Calculated properties

formula & symmetry & case & theory & remark & result & observed \\
\hline
Pb2SeTe & P-1 & (001) surface, 21.8 Å film & DFT (PBEsol) & - & surface energy 0.4 J/m² & - \\
silica & Pna2$_1$ & (010) face, 14.2 Å film & DFT (PBEsol) & - & ionization potential 8.1 eV & SiO2 (amorphous): ionisation energy = 9.4 eV \\
beta-yttrium disilicate & C2/m & (110) face, 16.3 Å film & HSE06@PBE & - & theoretical smallest direct gap 5.895 eV & - \\
Si$_2$Sn & I4/mmm & (110) face, 7.1 Å film & vdW-DF-cx & - & work function 3.8 eV & - \\
tetragonal germanium arsenide & - & (100) face, 5.6 Å film & DFT (PBE) & - & work function 4.8 eV & - \\
HfO$_8$TiZr$_2$ & Cmm2 & neutral missing oxygen atom (V$_\text{O}$) (site 2 of 4), 24-atom cell & r2SCAN meta-GGA & - & mean outward shift of the defect site's first shell of neighbours -0.050 Å; largest shift of a host atom 0.173 Å & - \\
niobium carbide & P$\bar{6}$m2 & - & DFT-LDA & - & volume 11 Å³ per atom & NbC (Fm-3m): volume = 11.16 Å³/atom (diffraction) \\
4H-silicon carbide & P6$_3$mc & - & DFT (PBE) & - & lattice constant a 3.099 Å; lattice constant c 10.15 Å; density 3.157 g/cm³; mean distance to the nearest neighbour 1.897 Å; shortest distance between two atoms other than H 1.896 Å & a = 3.081, c = 10.085 Å (4H), density = 3.2 g/cm³ (4-layer polytype, ceramic, sintered, mixed 4H/6H, powder with 1.69 wt% O) \\
Ga7As4Sb3 & R3 & - & r2SCAN+SOC & - & bulk modulus 63 GPa & - \\
N$_5$Sc$_3$Y$_2$ & Immm & - & optB88-vdW & doubtful: it includes the strain energy of another functional's geometry & energy of formation -2.1 eV per atom & - \\
In$_2$MoO$_6$ & P4$_2$/mnm & (001) face, 4.8 Å film & DFT (PBE) & - & theoretical smallest direct gap 1.044 eV & - \\
rokühnite (Cl$_2$FeH$_4$O$_2$) & - & nitrogen-for-oxygen substitution (N$_\text{O}$), 25% N & DFT (PBE) & - & net spin moment of the cell 9 μB; largest spin moment on one atom 3.755 μB & - \\
t-tellurium & - & (0001) face, 21.9 Å film & DFT (PBE) & - & surface energy 0.4 J/m² & - \\
Ag$_2$As$_2$S$_3$Se$_3$ & Cm & - & HSE03 & - & theoretical band gap 0.8 eV & - \\
NbWCo4 & F-43m & Fe substituting for W, 1 in 4 & DFT (PBEsol) & - & density of states within about 0.4 eV of the Fermi level 1.508 states/eV per atom; spin polarisation near the Fermi level -18.07 %; largest spin moment on one atom 2.458 μB & - \\
fcc cobalt & - & (001) face, 14.1 Å film & PET-OMat-S (machine-learned potential) & - & surface energy 2.6 J/m² & Co (Fm-3m): mean surface energy = 2.282 J/m² (high temperature, near melting point) \\